Simulation summary

1. B1 ScP: SOGGA formation enthalpy -1.52 eV/atom [lab value: formation enthalpy -343 kJ/mol (298 K, Knudsen effusion at 1767-2209 K)]
2. cubic perovskite TaKO3, started as P4mm: RPA@r2SCAN formation enthalpy -2.88 eV/atom [lab value: formation enthalpy -1408 kJ/mol (perovskite, powder, calorimetry)]
3. monoclinic Ag2Ba2Te2Se in C2/m, #12: PET-OMat-S (machine-learned potential) formation enthalpy -1.09 eV/atom
4. rhombohedral La2GeCl2 in R-3m, #166: HSE06+D3(BJ) (remark: doubtful: it includes the strain energy of another functional's geometry) formation enthalpy -1.91 eV/atom
5. WTiCSi in R3m: r2SCAN formation enthalpy -0.35 eV/atom
6. rhombohedral MoAl3C4 in R-3m, #166: PET-MAD-S 1.6 (machine-learned potential) formation enthalpy 0.31 eV/atom
7. Sc3GaAl3N7 in R3m: PET-MAD-S 1.6 (machine-learned potential) formation enthalpy -1.56 eV/atom
8. trigonal In2Ti6O in P-3m1, #164, started as C2/m: r2SCAN formation enthalpy -0.85 eV/atom